Relaxed structures from a DFT study of Sr on Nb's site in LiNbO3 (R3c)

They can include metastable forms and reference structures, such as a clean host or a free molecule. Learned potentials proposed many of the starting structures, and made any amorphous part.

A periodic cell (Li38Nb37O114Sr, charge -1), relaxed in r2SCAN:
190
Lattice="7.7065 10.3818 4.6279 12.8441 -1.4831 -4.6279 -5.1376 11.8649 -4.6279" pbc="T T T"
Li 7.678 10.352 -9.101
O 8.466 8.849 -7.754
O 6.006 10.435 -7.789
O 8.618 11.736 -7.678
Li 10.249 8.949 -6.923
Li 7.681 13.279 -6.891
Nb 10.276 5.944 -6.207
Nb 2.615 10.388 -6.209
Nb 10.286 14.814 -6.215
Sr 7.568 10.219 -5.979
O 4.842 7.596 -5.472
O 6.112 8.354 -5.461
O 6.85 5.697 -5.405
O 11.963 5.737 -5.351
O -0.889 10.206 -5.359
O 12.177 11.89 -5.365
O 12.176 3.02 -5.344
O 9.299 4.556 -5.347
O 9.563 7.451 -5.33
O 11.99 8.919 -5.313
O 1.615 9.031 -5.333
O 4.266 10.237 -5.274
O 9.772 10.169 -5.311
O 1.906 11.933 -5.345
O 6.864 12.282 -5.284
O 4.149 13.513 -5.347
O 9.314 13.494 -5.296
O 11.979 14.656 -5.34
O 6.823 14.836 -5.296
O 9.631 16.379 -5.337
O 11.863 17.947 -5.35
Li 12.881 16.359 -4.768
Li 10.292 2.963 -4.591
Li 7.695 7.247 -4.555
Li 12.849 7.361 -4.551
Li 0.003 11.873 -4.614
Li 10.275 11.866 -4.618
Li 5.097 11.966 -4.596
Li 7.75 16.355 -4.576
Li 2.411 7.404 -4.489
Nb 12.823 13.21 -4.017
Nb 15.487 17.757 -3.967
Nb 10.271 0.006 -3.899
Nb 7.709 4.422 -3.911
Nb 12.846 4.433 -3.889
Nb -0.034 8.86 -3.946
Nb 10.257 8.99 -3.939
Nb -2.605 13.34 -3.874
Nb 7.648 13.309 -3.931
Nb 2.574 13.351 -3.915
Nb 10.243 17.828 -3.937
Nb 5.068 8.973 -3.746
O 13.746 17.513 -3.173
O 11.153 4.291 -3.052
O 3.256 6.042 -3.069
O 8.349 6.021 -3.064
O 8.515 8.759 -3.137
O 0.698 10.435 -3.064
O 5.936 10.483 -3.071
O 13.847 11.951 -3.052
O 13.623 14.791 -3.08
O 3.284 14.895 -3.052
O 0.992 16.419 -3.062
O 16.446 16.376 -3.059
O 3.454 17.617 -3.074
O 8.579 -0.157 -3.026
O 5.842 1.557 -3.027
O 10.959 1.57 -3.025
O 3.578 3.116 -3.045
O 8.698 3.092 -3.034
O 13.836 3.075 -3.008
O 6.028 4.284 -3.05
O 13.555 5.969 -3.037
O 0.973 7.527 -3.026
O 11.336 7.536 -3.044
O -1.677 8.731 -3.025
O 3.358 8.743 -3.033
O 13.787 8.735 -3.012
O 16.112 10.448 -3.049
O -1.531 11.975 -3.043
O 3.606 11.99 -3.044
O 8.713 11.99 -3.035
O 0.921 13.173 -3.037
O 11.197 13.179 -3.039
O 16.313 13.168 -3.027
O -1.866 14.904 -3.027
O 8.374 14.982 -3.036
O 6.099 16.479 -2.991
O 11.27 16.489 -2.99
O 8.591 17.665 -3.039
O 10.949 19.368 -3.045
O 6.036 7.57 -2.935
O 11.009 10.426 -2.917
O 6.03 13.253 -2.901
Li 12.831 19.176 -2.624
Li 0.01 14.816 -2.353
Li 7.728 1.497 -2.28
Li -0.008 5.923 -2.275
Li 5.121 5.923 -2.291
Li 15.422 5.947 -2.284
Li 10.273 5.969 -2.336
Li 2.556 10.417 -2.278
Li 10.243 14.838 -2.334
Li 15.517 14.789 -2.296
Li 5.138 14.876 -2.262
Li 7.691 19.285 -2.301
Li 7.751 10.411 -2.226
Li 12.871 10.364 -2.245
Nb 12.974 16.095 -1.826
Nb 0.02 2.956 -1.58
Nb 5.148 2.964 -1.588
Nb 10.325 2.991 -1.574
Nb 2.542 7.394 -1.562
Nb 7.714 7.437 -1.602
Nb 12.793 7.429 -1.629
Nb 17.991 7.443 -1.604
Nb 0.008 11.749 -1.637
Nb 5.145 11.925 -1.57
Nb 10.301 11.871 -1.587
Nb 15.427 11.854 -1.597
Nb 2.59 16.288 -1.627
Nb 7.739 16.263 -1.634
Nb 5.14 20.77 -1.609
O 9.576 4.555 -0.757
O 9.394 7.29 -0.757
O 17.273 8.986 -0.769
O 4.172 10.487 -0.762
O 1.71 11.68 -0.759
O 1.594 14.922 -0.753
O 1.889 17.833 -0.81
O 4.169 19.345 -0.791
O 1.9 0.049 -0.709
O 4.168 1.612 -0.738
O 1.71 2.79 -0.729
O 6.826 2.807 -0.714
O 4.461 4.532 -0.738
O 1.584 6.014 -0.709
O 6.736 6.079 -0.718
O 11.853 6.058 -0.713
O 4.232 7.244 -0.726
O 14.515 7.223 -0.738
O 1.876 8.941 -0.705
O 7.042 8.988 -0.722
O 12.185 8.974 -0.7
O 9.287 10.526 -0.707
O 14.421 10.504 -0.713
O 19.568 10.513 -0.715
O 6.824 11.705 -0.703
O 11.958 11.729 -0.681
O 17.097 11.702 -0.741
O 4.431 13.401 -0.665
O 14.726 13.39 -0.721
O 9.617 13.45 -0.738
O 6.719 14.966 -0.693
O 11.874 15.015 -0.738
O 4.259 16.117 -0.726
O 9.399 16.169 -0.709
O 7.057 17.878 -0.733
O 1.683 20.58 -0.748
Li 2.599 4.423 0.042
Li 7.724 4.466 -0.001
Li 5.148 8.9 0.03
Li 10.294 8.917 0.026
Li 15.409 8.891 0.011
Li 2.579 13.336 0.024
Li 7.724 13.359 0.029
Li 5.172 17.765 -0.012
Li 12.857 13.357 0.058
Nb 5.143 5.933 0.716
Nb 10.278 5.938 0.7
Nb 2.585 10.387 0.704
Nb 7.711 10.399 0.731
Nb 12.862 10.385 0.739
Nb 5.157 14.845 0.744
Nb 10.28 14.847 0.706
O 3.475 5.766 1.599
O 5.824 7.485 1.571
O 10.958 7.5 1.558
O 3.583 9.02 1.562
O 8.698 9.028 1.593
O 13.834 9.033 1.627
O 6.033 10.232 1.588
O 11.17 10.218 1.599
O 8.416 11.94 1.595
O 6.148 13.474 1.602
O 8.62 14.667 1.595
O 5.85 16.377 1.599
Li 7.701 7.399 2.303
Li 5.141 11.879 2.345
Li 10.3 11.886 2.357

A periodic cell (Li38Nb37O114Sr, charge +1), relaxed in r2SCAN:
190
Lattice="7.7065 10.3818 4.6279 12.8441 -1.4831 -4.6279 -5.1376 11.8649 -4.6279" pbc="T T T"
Li 7.709 10.361 -9.087
O 8.486 8.865 -7.785
O 6.05 10.472 -7.697
O 8.649 11.735 -7.659
Li 5.14 8.835 -7.204
Li 10.332 8.964 -7.229
Li 7.681 13.26 -6.897
Nb 10.251 5.977 -6.192
Nb 2.59 10.402 -6.197
Nb 10.271 14.84 -6.2
Sr 7.738 10.187 -5.954
O 4.877 7.635 -5.478
O 11.46 9.342 -5.481
O 10.166 10.071 -5.468
O 6.85 5.708 -5.395
O 6.148 8.401 -5.445
O -0.916 10.209 -5.358
O 12.163 11.982 -5.403
O 4.16 13.495 -5.357
O 12.157 3.037 -5.348
O 9.291 4.573 -5.336
O 11.938 5.786 -5.337
O 9.523 7.48 -5.286
O 1.597 9.042 -5.308
O 4.232 10.245 -5.254
O 1.869 11.943 -5.326
O 6.897 12.233 -5.291
O 9.316 13.497 -5.298
O 11.961 14.701 -5.335
O 6.809 14.814 -5.296
O 9.606 16.408 -5.333
O 11.843 17.963 -5.337
Li -0.072 11.9 -4.787
Li 12.879 16.381 -4.756
Li 10.272 2.958 -4.612
Li 5.14 11.918 -4.612
Li 10.353 11.94 -4.569
Li 7.745 16.353 -4.567
Li 7.641 7.248 -4.536
Li 12.923 7.275 -4.471
Li 2.388 7.421 -4.48
Nb -0.048 8.855 -3.954
Nb 12.83 13.249 -4.004
Nb 2.692 13.396 -4.013
Nb 15.473 17.765 -3.966
Nb 10.289 -0.012 -3.87
Nb 7.706 4.432 -3.907
Nb 12.844 4.428 -3.902
Nb 7.64 13.291 -3.938
Nb -2.619 13.419 -3.934
Nb 10.267 17.818 -3.896
Nb 10.234 8.834 -3.759
Nb 5.05 8.983 -3.744
O 8.438 8.822 -3.172
O -1.498 12.044 -3.186
O 13.737 17.537 -3.164
O 3.571 3.141 -3.076
O 6.014 4.304 -3.063
O 11.133 4.299 -3.051
O 8.328 6.039 -3.052
O 3.234 6.059 -3.074
O 11.287 7.461 -3.055
O 13.691 8.706 -3.07
O 5.891 10.497 -3.051
O 8.721 11.943 -3.09
O 13.826 11.966 -3.057
O 11.182 13.151 -3.054
O 0.922 13.299 -3.065
O 13.619 14.819 -3.074
O 3.287 14.918 -3.068
O 0.985 16.459 -3.053
O 3.447 17.628 -3.083
O 8.583 -0.161 -3.006
O 5.82 1.563 -3.049
O 10.958 1.585 -3.031
O 8.682 3.095 -3.027
O 13.803 3.09 -2.992
O 13.535 5.973 -3.024
O 0.947 7.533 -3.023
O -1.699 8.728 -3.032
O 3.337 8.749 -3.036
O 0.626 10.428 -2.981
O 16.064 10.447 -3.049
O 3.556 12.015 -3.033
O 16.3 13.17 -3.021
O -1.886 14.955 -3.043
O 8.359 14.97 -3.039
O 16.43 16.396 -3.044
O 6.092 16.491 -3.005
O 11.262 16.482 -2.971
O 8.589 17.675 -3.037
O 10.946 19.368 -3.013
O 6.019 7.572 -2.931
O 10.957 10.357 -2.923
O 6.015 13.238 -2.915
Li 7.702 1.498 -2.349
Li -0.032 5.929 -2.281
Li 5.089 5.927 -2.31
Li 10.23 5.923 -2.28
Li 15.424 5.938 -2.27
Li 2.521 10.393 -2.261
Li 12.856 10.363 -2.266
Li 10.234 14.845 -2.333
Li 15.517 14.797 -2.287
Li 5.149 14.89 -2.258
Li -0.024 14.954 -2.348
Li 7.679 19.291 -2.296
Li 7.702 10.439 -2.197
Nb 0.12 12.044 -1.867
Nb 12.979 16.117 -1.805
Nb -0.019 2.964 -1.595
Nb 5.145 3.006 -1.612
Nb 10.35 3.027 -1.618
Nb 2.531 7.401 -1.569
Nb 7.659 7.427 -1.583
Nb 12.87 7.419 -1.572
Nb 17.987 7.454 -1.589
Nb 5.118 11.937 -1.56
Nb 10.266 11.888 -1.584
Nb 15.417 11.864 -1.583
Nb 2.584 16.314 -1.627
Nb 7.721 16.268 -1.644
Nb 5.114 20.789 -1.62
O 4.14 1.651 -0.8
O 1.69 2.827 -0.752
O 9.578 4.552 -0.763
O 9.376 7.303 -0.786
O 4.104 10.517 -0.752
O 1.892 17.856 -0.807
O 4.153 19.361 -0.798
O 1.875 0.07 -0.734
O 6.826 2.823 -0.74
O 4.455 4.558 -0.743
O 1.56 6.029 -0.703
O 6.718 6.081 -0.696
O 11.855 6.067 -0.721
O 4.214 7.269 -0.716
O 14.535 7.274 -0.707
O 1.84 8.948 -0.713
O 7.011 8.997 -0.725
O 12.162 8.958 -0.719
O 17.283 8.997 -0.735
O 9.253 10.534 -0.718
O 14.4 10.501 -0.722
O 19.566 10.521 -0.694
O 1.595 11.667 -0.746
O 6.795 11.713 -0.701
O 11.934 11.71 -0.715
O 17.079 11.699 -0.732
O 4.407 13.417 -0.665
O 9.584 13.449 -0.744
O 14.712 13.401 -0.712
O 1.592 14.948 -0.747
O 6.698 14.976 -0.699
O 11.861 15.032 -0.744
O 4.248 16.135 -0.722
O 9.384 16.18 -0.725
O 7.039 17.882 -0.733
O 1.667 20.6 -0.732
Li 2.594 4.454 0.029
Li 7.707 4.489 0.002
Li 5.122 8.924 0.041
Li 10.273 8.927 0.033
Li 15.426 8.934 0.041
Li 7.694 13.371 0.033
Li 12.831 13.365 0.046
Li 5.157 17.786 -0.019
Li 2.565 13.355 0.062
Nb 5.109 5.955 0.727
Nb 10.27 5.957 0.695
Nb 2.553 10.381 0.71
Nb 7.687 10.405 0.734
Nb 12.85 10.39 0.725
Nb 5.139 14.87 0.747
Nb 10.254 14.869 0.703
O 10.938 7.512 1.549
O 3.444 5.786 1.601
O 5.801 7.506 1.58
O 3.537 9.038 1.588
O 8.676 9.03 1.578
O 13.817 9.046 1.635
O 6.001 10.24 1.586
O 11.154 10.222 1.578
O 8.388 11.952 1.589
O 6.129 13.484 1.603
O 8.597 14.679 1.587
O 5.822 16.388 1.621
Li 7.694 7.41 2.299
Li 10.293 11.904 2.314
Li 5.108 11.885 2.351

A periodic cell (Li38Nb37O114Sr, charge +3), relaxed in r2SCAN:
190
Lattice="7.7065 10.3818 4.6279 12.8441 -1.4831 -4.6279 -5.1376 11.8649 -4.6279" pbc="T T T"
Li 7.706 10.38 -9.054
O 8.43 8.883 -7.65
O 6.047 10.504 -7.649
O 8.641 11.757 -7.649
Li 5.173 8.852 -7.16
Li 10.296 8.953 -7.161
Li 7.648 13.339 -7.161
Nb 10.261 5.949 -6.151
Nb 2.592 10.384 -6.15
Nb 10.267 14.807 -6.151
Sr 7.706 10.382 -5.916
O 6.868 5.727 -5.365
O 4.946 7.662 -5.449
O 6.217 8.434 -5.425
O 11.442 9.351 -5.449
O 10.138 10.065 -5.425
O 12.156 11.982 -5.365
O 6.766 12.645 -5.425
O 4.096 13.435 -5.365
O 6.732 14.131 -5.449
O 12.187 3.017 -5.314
O 9.309 4.538 -5.291
O 11.948 5.754 -5.281
O 1.58 9.022 -5.282
O -0.91 10.184 -5.314
O 1.846 11.915 -5.291
O 11.965 14.69 -5.292
O 9.593 16.367 -5.28
O 11.844 17.943 -5.314
O 9.558 7.452 -5.232
O 4.246 10.244 -5.232
O 9.318 13.448 -5.231
Li 10.299 2.885 -4.749
Li -0.079 11.884 -4.749
Li 12.902 16.372 -4.75
Li 7.68 7.304 -4.525
Li 5.056 11.944 -4.524
Li 10.384 11.896 -4.524
Li 12.932 7.253 -4.443
Li 2.384 7.419 -4.444
Li 7.801 16.473 -4.442
Nb 7.629 4.504 -3.965
Nb 12.833 13.252 -3.965
Nb 2.656 13.386 -3.965
Nb 10.234 -0.059 -3.901
Nb 12.863 4.421 -3.872
Nb -0.033 8.895 -3.872
Nb -2.601 13.411 -3.901
Nb 10.289 17.827 -3.872
Nb 15.484 17.791 -3.9
Nb 10.246 8.814 -3.722
Nb 5.08 8.965 -3.722
Nb 7.793 13.364 -3.722
O 10.886 1.589 -3.147
O 8.465 8.78 -3.108
O 16.054 10.432 -3.05
O 5.94 10.525 -3.109
O 8.714 11.839 -3.108
O -1.498 12.023 -3.147
O 13.731 17.531 -3.146
O 8.554 -0.192 -2.994
O 5.802 1.544 -3.016
O 8.588 3.033 -3.03
O 3.576 3.127 -3.049
O 13.835 3.075 -2.966
O 6.007 4.301 -3.04
O 3.237 6.042 -3.045
O 8.346 5.998 -3.017
O 13.558 5.958 -2.994
O 11.31 7.447 -3.022
O 0.951 7.526 -2.994
O -1.684 8.728 -2.966
O 3.364 8.729 -3.021
O 13.699 8.68 -3.044
O 3.59 12.02 -3.016
O 13.822 11.951 -3.04
O 11.183 13.127 -3.016
O 16.312 13.151 -3.016
O 0.902 13.291 -3.031
O 13.629 14.819 -3.031
O -1.874 14.933 -2.995
O 3.29 14.893 -3.042
O 8.448 14.968 -3.02
O 1.006 16.45 -3.016
O 6.185 16.422 -3.045
O 16.44 16.402 -2.994
O 3.49 17.585 -3.05
O 8.612 17.66 -2.994
O 10.97 19.341 -2.967
O 11.192 4.242 -2.936
O 6.043 7.564 -2.895
O 10.979 10.349 -2.896
O 0.648 10.433 -2.939
O 6.098 13.232 -2.895
O 11.281 16.469 -2.937
Li 7.601 1.403 -2.306
Li 5.084 5.929 -2.251
Li 12.873 10.336 -2.252
Li 15.534 14.779 -2.305
Li 5.162 14.878 -2.251
Li -0.017 14.961 -2.306
Li -0.023 5.915 -2.248
Li 10.285 5.904 -2.237
Li 15.439 5.92 -2.248
Li 2.54 10.387 -2.237
Li 10.294 14.852 -2.237
Li 7.704 19.308 -2.248
Li 7.707 10.381 -2.147
Nb 10.062 2.961 -1.807
Nb 0.103 12.051 -1.807
Nb 12.955 16.131 -1.807
Nb -0.007 2.937 -1.573
Nb 5.132 2.989 -1.581
Nb 18.01 7.422 -1.573
Nb 15.395 11.847 -1.581
Nb 2.592 16.305 -1.581
Nb 5.117 20.783 -1.572
Nb 2.545 7.386 -1.545
Nb 7.675 7.396 -1.536
Nb 12.882 7.409 -1.545
Nb 10.308 11.846 -1.536
Nb 5.137 11.901 -1.536
Nb 7.693 16.349 -1.545
O 4.137 1.634 -0.762
O 17.066 11.663 -0.764
O 1.918 17.846 -0.764
O 1.876 0.047 -0.682
O 1.702 2.805 -0.725
O 6.818 2.811 -0.712
O 9.659 4.446 -0.722
O 4.456 4.541 -0.702
O 1.575 6.023 -0.669
O 6.728 6.049 -0.663
O 11.878 6.035 -0.702
O 4.226 7.245 -0.687
O 9.4 7.226 -0.742
O 14.547 7.251 -0.669
O 1.857 8.942 -0.702
O 12.164 8.936 -0.687
O 7.03 8.964 -0.685
O 17.27 8.969 -0.725
O 4.128 10.492 -0.741
O 9.273 10.504 -0.685
O 14.39 10.486 -0.702
O 19.571 10.499 -0.681
O 1.59 11.658 -0.722
O 6.818 11.676 -0.685
O 11.947 11.7 -0.663
O 4.445 13.394 -0.663
O 9.593 13.425 -0.741
O 14.707 13.397 -0.712
O 1.595 14.935 -0.712
O 6.73 14.963 -0.687
O 11.87 15.04 -0.722
O 4.275 16.117 -0.703
O 9.385 16.168 -0.701
O 6.998 17.871 -0.67
O 4.148 19.369 -0.725
O 1.672 20.598 -0.682
Li 2.589 4.44 0.061
Li 7.709 4.467 0.071
Li 5.138 8.898 0.073
Li 10.275 8.898 0.074
Li 15.409 8.92 0.061
Li 2.583 13.336 0.071
Li 7.706 13.347 0.074
Li 12.827 13.34 0.072
Li 5.12 17.782 0.061
Nb 10.305 5.936 0.732
Nb 2.557 10.353 0.731
Nb 10.256 14.854 0.732
Nb 5.109 5.933 0.764
Nb 7.706 10.381 0.772
Nb 12.856 10.356 0.764
Nb 5.152 14.854 0.764
O 5.813 7.486 1.618
O 10.961 7.462 1.608
O 3.551 9.023 1.609
O 8.695 9 1.615
O 6.016 10.217 1.615
O 11.161 10.189 1.619
O 8.409 11.928 1.614
O 6.146 13.47 1.619
O 8.607 14.66 1.609
O 3.461 5.758 1.659
O 13.833 9.016 1.658
O 5.827 16.37 1.657
Li 7.715 7.381 2.339
Li 5.104 11.874 2.339
Li 10.3 11.888 2.339

A periodic cell (Li38Nb37O114Sr, charge -2, atomic moments summing to 0.9 μB), relaxed in r2SCAN:
190
Lattice="7.7065 10.3818 4.6279 12.8441 -1.4831 -4.6279 -5.1376 11.8649 -4.6279" pbc="T T T"
Li 7.688 10.37 -9.126
O 8.486 8.869 -7.773
O 6.004 10.446 -7.789
O 8.616 11.784 -7.727
Li 5.121 8.855 -7.015
Li 10.272 8.938 -6.921
Li 7.676 13.317 -6.906
Nb 10.268 5.944 -6.221
Nb 2.594 10.388 -6.22
Nb 10.277 14.823 -6.225
Sr 7.645 10.317 -6.025
O 12.169 3.02 -5.353
O 6.814 5.711 -5.374
O 11.953 5.738 -5.357
O 6.352 8.49 -5.381
O -0.895 10.206 -5.36
O 11.965 14.655 -5.351
O 9.613 16.384 -5.359
O 11.857 17.939 -5.36
O 9.286 4.567 -5.345
O 4.43 7.457 -5.345
O 9.581 7.459 -5.336
O 12.007 8.92 -5.309
O 1.592 9.034 -5.342
O 4.256 10.228 -5.324
O 9.813 10.186 -5.3
O 1.896 11.936 -5.349
O 12.2 11.909 -5.347
O 6.838 12.322 -5.293
O 4.145 13.514 -5.344
O 9.306 13.492 -5.312
O 6.824 14.856 -5.303
Li 10.287 2.967 -4.597
Li 7.714 7.298 -4.582
Li 2.512 7.416 -4.557
Li 12.861 7.362 -4.567
Li 0.004 11.865 -4.601
Li 5.09 11.93 -4.611
Li 10.325 11.893 -4.605
Li 12.847 16.332 -4.638
Li 7.747 16.373 -4.569
Nb 10.264 0.005 -3.906
Nb 7.71 4.426 -3.908
Nb 12.846 4.444 -3.906
Nb -0.013 8.873 -3.933
Nb 10.271 8.986 -3.939
Nb -2.584 13.35 -3.893
Nb 7.647 13.318 -3.929
Nb 12.847 13.324 -3.941
Nb 2.568 13.354 -3.913
Nb 10.252 17.825 -3.936
Nb 15.444 17.783 -3.938
Nb 5.099 8.896 -3.829
O 11.155 4.293 -3.057
O 8.361 6.014 -3.058
O 8.543 8.748 -3.109
O 0.691 10.432 -3.062
O 5.896 10.449 -3.1
O 16.107 10.453 -3.051
O 16.417 16.393 -3.05
O 3.448 17.623 -3.06
O 13.719 17.572 -3.104
O 8.568 -0.151 -3.04
O 5.842 1.554 -3.031
O 10.95 1.579 -3.035
O 3.571 3.104 -3.048
O 8.692 3.092 -3.032
O 13.836 3.08 -3.028
O 6.028 4.282 -3.046
O 3.247 6 -3.044
O 13.556 5.974 -3.045
O 0.969 7.519 -3.031
O 11.34 7.53 -3.046
O -1.681 8.722 -3.035
O 3.379 8.717 -3.042
O 13.786 8.74 -3.016
O -1.536 11.98 -3.04
O 3.59 11.986 -3.049
O 8.701 11.977 -3.049
O 13.84 11.979 -3.042
O 0.914 13.174 -3.036
O 11.174 13.166 -3.046
O 16.299 13.183 -3.036
O -1.86 14.908 -3.038
O 3.269 14.894 -3.042
O 13.536 14.872 -3.044
O 8.371 14.979 -3.039
O 0.988 16.419 -3.048
O 6.095 16.475 -3.001
O 11.253 16.458 -3.047
O 8.589 17.665 -3.044
O 10.952 19.364 -3.047
O 6.038 7.537 -2.903
O 11.015 10.416 -2.903
O 6.028 13.249 -2.902
Li 7.722 1.496 -2.279
Li -0.006 5.925 -2.286
Li 5.108 5.913 -2.276
Li 15.419 5.948 -2.293
Li 10.277 5.969 -2.329
Li 2.56 10.395 -2.299
Li 7.728 10.394 -2.257
Li 12.876 10.382 -2.256
Li 0.004 14.816 -2.303
Li 10.248 14.834 -2.34
Li 15.428 14.822 -2.297
Li 5.13 14.87 -2.259
Li 7.687 19.287 -2.3
Nb 12.881 16.288 -1.661
Nb 0.021 2.961 -1.59
Nb 5.144 2.967 -1.598
Nb 10.326 2.99 -1.576
Nb 2.554 7.408 -1.591
Nb 7.704 7.427 -1.602
Nb 12.796 7.431 -1.631
Nb 17.978 7.442 -1.6
Nb -0.006 11.803 -1.598
Nb 5.14 11.904 -1.593
Nb 10.291 11.866 -1.595
Nb 15.421 11.864 -1.606
Nb 2.576 16.309 -1.616
Nb 7.734 16.279 -1.626
Nb 5.132 20.758 -1.601
O 1.714 2.803 -0.753
O 9.57 4.549 -0.753
O 9.392 7.28 -0.751
O 17.261 8.991 -0.776
O 4.169 10.486 -0.757
O 1.715 11.687 -0.757
O 17.095 11.714 -0.752
O 1.872 17.841 -0.776
O 4.152 19.351 -0.782
O 1.896 0.054 -0.723
O 4.167 1.604 -0.747
O 6.82 2.804 -0.716
O 4.462 4.522 -0.733
O 1.576 6.033 -0.724
O 6.742 6.066 -0.699
O 11.85 6.062 -0.713
O 4.23 7.232 -0.72
O 14.515 7.232 -0.747
O 1.883 8.947 -0.713
O 7.036 8.976 -0.719
O 12.178 8.973 -0.704
O 9.282 10.52 -0.712
O 14.416 10.512 -0.722
O 19.563 10.514 -0.728
O 6.818 11.69 -0.72
O 11.949 11.731 -0.683
O 4.433 13.389 -0.678
O 9.594 13.437 -0.74
O 14.727 13.402 -0.722
O 1.588 14.946 -0.727
O 6.71 14.969 -0.699
O 11.859 14.974 -0.745
O 4.251 16.123 -0.728
O 9.396 16.161 -0.711
O 7.045 17.873 -0.74
O 1.676 20.583 -0.748
Li 2.588 4.444 0.026
Li 7.719 4.457 0.011
Li 5.143 8.896 0.018
Li 10.286 8.917 0.022
Li 15.398 8.896 0.006
Li 2.561 13.344 0.021
Li 7.707 13.357 0.017
Li 12.85 13.37 0.029
Li 5.16 17.78 -0.002
Nb 5.143 5.935 0.719
Nb 10.27 5.937 0.698
Nb 2.584 10.392 0.694
Nb 7.706 10.394 0.722
Nb 12.849 10.389 0.732
Nb 5.145 14.842 0.733
Nb 10.275 14.838 0.7
O 3.469 5.769 1.588
O 5.823 7.484 1.575
O 10.952 7.496 1.561
O 3.579 9.021 1.561
O 8.693 9.025 1.589
O 13.825 9.03 1.608
O 6.029 10.228 1.585
O 11.165 10.218 1.594
O 8.407 11.935 1.586
O 6.138 13.473 1.592
O 8.605 14.661 1.58
O 5.835 16.372 1.596
Li 7.699 7.413 2.318
Li 5.137 11.88 2.336
Li 10.29 11.878 2.345
